Simulation summary

| compound | space group | system | functional | volume [Å³/atom] | experimental value |
|---|---|---|---|---|---|
| A15 V₃Pt | - | +2.4% equibiaxial strain in (001) | r2SCAN | 14.1 | unstrained V3Pt (Pm-3n): volume 13.95 Å³/atom (diffraction) |
| Cd₂STe | Pmn2₁, No. 31 | under an applied pressure of 1.5 GPa | PBEsol | 28.2 | - |
| GaAl₃P₄ | P3m1, No. 156 | - | LDA | 19.9 | - |
| ScCd₃AlO₆ | R3m, No. 160 | under an applied pressure of 4 GPa | r2SCAN | 13.0 | - |
| Ca₃Fe₂O₅ | Immm, No. 71 | - | PET-OMat-S (machine-learned potential) | 13.1 | - |
| CaLaIrNi | Amm2 | - | PET-OMat-S (machine-learned potential) | 23.2 | - |
| GaAlNP | Pmc21 | at 6 GPa | r2SCAN | 14.5 | - |
| HfNbZn2 | Fm-3m | - | PBEsol | 16.4 | - |